DFT results

Task: estimate the hybrid DFT (HSE06) result for Sr2OTe (P4/nmm) (on the lattice of Ba2OTe).
Answer: calculated smallest direct gap 2.869 eV

Q: What does evGW0@r2SCAN give for PdAg2F6 (P-31m)?
A: The calculated smallest direct gap is 2.733 eV.

Task: estimate the TM result for Cu₃S₃TaTe (R3m, no. 160) (+1.12% shear strain between [0001] and [1-100]).
Answer: calculated smallest direct gap 1.962 eV

Q: What does hybrid DFT (HSE06) give for RbAgCdTe₂ (rubidium silver cadmium telluride) (I4̄m2, no. 119) (on the lattice of RbNaCdTe2)?
A: The calculated smallest direct gap is 1.417 eV.

Q: What does DD-RSH-CAM give for ordered Mg₀.₅Zn₀.₅O (R3m, no. 160) (-3% uniaxial strain along [11-20])?
A: The calculated smallest direct gap is 4.950 eV.
In experiments on Mg0.5Zn0.5O (alloy, P63mc), the band gap is 4.5 eV (film).

Q: What does DFT-PBEsol give for PbPtS₃Se (C2/m, no. 12) (remark: doubtful: the gap is so narrow that the bands may be crossed or inverted)?
A: The calculated smallest direct gap is 0.103 eV.

Task: estimate the GW (G0W0@HSE06) result for RbNaZn₂Sb₂ (rubidium sodium zinc antimonide) (P3̄m1, no. 164).
Answer: calculated smallest direct gap 1.517 eV

Q: What does DD-r2SCANH give for LiIrS₂ (lithium iridium sulfide) (P6₃/mmc, no. 194)?
A: The calculated smallest direct gap is 1.781 eV.

Q: What does DD-r2SCANH+SOC give for RbLiCl2 (P4/nmm) (+0.8% uniaxial strain along [001])?
A: The calculated smallest direct gap is 8.699 eV.

Q: What does DFT (r2SCAN) give for orthorhombic CsPbBr3 (Pnma)?
A: The calculated smallest direct gap is 3.394 eV.

Q: What does DFT (r2SCAN) give for Pb3CdS2Se2 (R3m) (+3.6% shear strain between [11-20] and [1-100])?
A: The calculated smallest direct gap is 0.894 eV.

Q: What does RS-DDH give for CCuNTe (P6₃mc, no. 186)?
A: The calculated smallest direct gap is 2.662 eV.

Q: What does mTASK give for CaSnSe₂ (calcium tin selenide) (R3̄m, no. 166)?
A: The calculated smallest direct gap is 2.148 eV.

Task: estimate the DFT (LDA) result for InTe (indium telluride) (R3m, no. 160) (-4.5% biaxial strain in the (0001) plane).
Answer: calculated smallest direct gap 1.047 eV
When unstrained InTe (I4/mcm) is measured, the band gap is 0.22 eV (polycrystal, optical absorption).

Q: What does DFT-PBEsol give for ordered MgSe₀.₅Te₀.₅ (P4/mmm, no. 123)?
A: The calculated smallest direct gap is 0.882 eV.

Q: What does DFT-PBEsol give for orthorhombic O₄SnW (+1% biaxial strain in the (001) plane) (remark: doubtful: two programs disagree under PBEsol)?
A: The calculated smallest direct gap is 1.262 eV.
Measurements on unstrained O4SnW (β, P213) find an optical gap of 2.91 eV (powder, microcubes).

Q: What does hybrid DFT (HSE06) give for Cs4Au2PAs (Amm2)?
A: The calculated smallest direct gap is 1.546 eV.

Q: What does RS-DDH give for cubic NO₂?
A: The calculated smallest direct gap is 6.572 eV.

Task: estimate the hybrid DFT (HSE06) result for MgIn₂Se₄ (magnesium indium selenide) (I422, no. 97).
Answer: calculated smallest direct gap 0.696 eV

Task: estimate the r2SCAN+rVV10 result for Mo₂SSe₂Te₃W (Cm, no. 8) (+1.5% biaxial strain in the (001) plane).
Answer: calculated smallest direct gap 1.245 eV

Q: What does hybrid DFT (HSE06) give for In3AsSb2 (Imm2)?
A: The calculated smallest direct gap is 0.182 eV.

Task: estimate the B3PW91 result for Ga2Se2Te (I41md) (-0.5% uniaxial strain along [001]).
Answer: calculated smallest direct gap 2.972 eV

Task: estimate the mTASK result for HNa₂P (I4mm, no. 107).
Answer: calculated smallest direct gap 4.124 eV

Q: What does HISS give for Tl2GaAl2N5 (I-4m2)?
A: The calculated smallest direct gap is 1.562 eV.

Q: What does hybrid DFT (HSE06) give for Mg₂C₃ (magnesium carbide) (C2/m, no. 12) (+1.2% uniaxial strain along [001])?
A: The calculated smallest direct gap is 2.963 eV, the energy relative to the unstrained cell is 0.369 meV/atom and the uniaxial stress, positive in tension is 0.917 GPa.

Q: What does r2SCAN+SOC give for SrLiAs (strontium lithium arsenide) (P6̄m2, no. 187)?
A: The calculated smallest direct gap is 1.314 eV.

Task: estimate the AM05 result for MgTiN2 (R-3m).
Answer: calculated smallest direct gap 1.405 eV

Task: estimate the hybrid DFT (HSE06) result for HfZrSi2O8 (I-4) (+1.2% biaxial strain in the (001) plane).
Answer: calculated smallest direct gap 6.195 eV

Q: What does hybrid DFT (HSE06) give for K2HfTeO6 (Fm-3m) (-1.2% uniaxial strain along [001])?
A: The calculated smallest direct gap is 4.466 eV.

Task: estimate the WC result for ordered Mg₀.₇₅Zn₀.₂₅O (P4/nmm, no. 129) (-2.25% biaxial strain in the (001) plane).
Answer: calculated smallest direct gap 3.655 eV

Q: What does hybrid DFT (HSE06) give for CuSn₂GaO₄ (copper tin gallium oxide) (C2/m, no. 12) (+2% uniaxial strain along [001])?
A: The calculated smallest direct gap is 2.499 eV, the energy relative to the unstrained cell is 2.837 meV/atom and the uniaxial stress, positive in tension is 3.129 GPa.

Q: What does hybrid DFT (HSE06) give for BN (F-43m) (+2% uniaxial strain along [001], other dimensions held)?
A: The calculated smallest direct gap is 10.30 eV.
Experiment gives BN (hexagonal (layered), P63/mmc) a smallest direct gap of 6.42 eV (film, 300 K, photocurrent excitation spectroscopy).